Computed values

orthorhombic SnPb<sub>5</sub>CaGeO<sub>2</sub> in Amm2, No. 38
functional: HSE03
calculated E<sub>gap</sub>: 0.0 eV

tetragonal Al<sub>2</sub>IrMn in P4/mmm, No. 123
functional: GGA-PBEsol
calculated E<sub>gap</sub>: 0.0 eV

tetragonal MoTaO<sub>4</sub> in P-42<sub>1</sub>m, No. 113
functional: HSE06 hybrid DFT
calculated E<sub>gap</sub>: 0.0 eV

trigonal SnPdNiAu in P3m1, No. 156
functional: GGA-PBEsol
calculated E<sub>gap</sub>: 0.0 eV

TaVSe2S2, sheet, on the lattice of TaSnSe2S2
functional: GGA-PBEsol
calculated E<sub>gap</sub>: 0.0 eV

YScAl2N4 in P2/m, -0.5% biaxial strain in the (001) plane
functional: HSEsol
remark: doubtful: the k-points may have missed a band edge, or a crossing of bands
calculated E<sub>gap</sub>: 1.6 eV

tetragonal ScCsTl<sub>2</sub>F<sub>6</sub> in I4/m, No. 87
functional: r2SCAN0
calculated E<sub>gap</sub>: 6.3 eV

tetragonal TiSrO<sub>3</sub> in I4/mcm, No. 140, using the SrZrO<sub>3</sub> cell parameters
functional: GGA-PBEsol
calculated E<sub>gap</sub>: 1.5 eV
experiment: unstrained TiSrO3 (perovskite, I4/mcm): band gap 3.22 eV (single crystal, 8 K, photoluminescence)

monoclinic IrRuNa<sub>4</sub>O<sub>6</sub> in C2, No. 5
functional: HSE06@PBE
calculated E<sub>gap</sub>: 0.9 eV

trigonal ordered Sn<sub>0.4375</sub>Ge<sub>0.125</sub>Si<sub>0.4375</sub> in P3m1, No. 156, at 1 GPa
functional: r2SCAN meta-GGA
calculated E<sub>gap</sub>: 0.0 eV

monoclinic ordered GeSe<sub>0.8</sub>Te<sub>0.2</sub> in C2/m, No. 12, at 2 GPa
functional: DFT-LDA
calculated E<sub>gap</sub>: 0.0 eV

AuIn4 in Ccce, +2% biaxial strain in the (010) plane
functional: SCAN
calculated E<sub>gap</sub>: 0.0 eV

orthorhombic ZrO<sub>2</sub> in Pbcn, No. 60
functional: PBE0@PBE
calculated E<sub>gap</sub>: 6.6 eV
experiment: ZrO2 (phase not stated): band gap 5.8 eV

monoclinic ReMoS<sub>3</sub>Se in Pm, No. 6, +3% equibiaxial strain in (001)
functional: GGA-PBE
calculated E<sub>gap</sub>: 0.0 eV

cubic TaKO<sub>3</sub> in Pm-3m, No. 221, uniaxial [111] strain of -3%
functional: HSE06@PBE
calculated E<sub>gap</sub>: 3.8 eV
experiment: unstrained TaKO3 (perovskite, cubic, Pm-3m): band gap 3.65 eV (77 K, second of two analyses, Faraday effect)

orthorhombic ordered Ca<sub>0.5</sub>Sr<sub>0.5</sub>SnO<sub>3</sub> in Pmm2, No. 25
functional: PBE0+D3(BJ)
calculated E<sub>gap</sub>: 3.4 eV

monoclinic ordered Na<sub>0.5</sub>Li<sub>0.5</sub>AsSe<sub>2</sub> in Cm, No. 8
functional: GGA-PBEsol
calculated E<sub>gap</sub>: 0.5 eV

orthorhombic GaRhHf<sub>2</sub> in Pmmm, No. 47, using the Ti<sub>2</sub>RhGa cell parameters
functional: GGA-PBE
calculated E<sub>gap</sub>: 0.0 eV

NaAsSe2 in R-3m
functional: r2SCAN+rVV10
calculated E<sub>gap</sub>: 1.0 eV
experiment: NaAsSe2 (Pc): band gap 1.75 eV (powder, optical absorption edge)

rhodochrosite (MnCO3) in R-3c, -3% biaxial strain in the (0001) plane
functional: LAK
calculated E<sub>gap</sub>: 3.6 eV

rock-salt MnTe in Fm-3m, on the lattice of CrTe
functional: GGA-PBEsol
calculated E<sub>gap</sub>: 0.0 eV
experiment: unstrained MnTe (NiAs type, P63/mmc): optical gap 1.3 eV (approximate value)

orthorhombic SiO<sub>2</sub> in Ima2, No. 46, +2.25% equibiaxial strain in (100)
functional: HSE06@PBE
calculated E<sub>gap</sub>: 7.4 eV
experiment: unstrained SiO2 (amorphous): band gap 8.8 eV (photoconductivity threshold taken as the gap)

cubic TlBr in F-43m, No. 216
functional: GGA-PBE
calculated E<sub>gap</sub>: 3.0 eV
experiment: TlBr (Pm-3m): band gap 2.8 eV

wurtzite GaSb in P6<sub>3</sub>mc, No. 186
functional: r2SCAN meta-GGA
remark: doubtful: so small a gap may close between the k-points
calculated E<sub>gap</sub>: 0.1 eV
experiment: GaSb (P63mc): band gap 0.84 eV (nanostructure, monochromated valence EELS onset)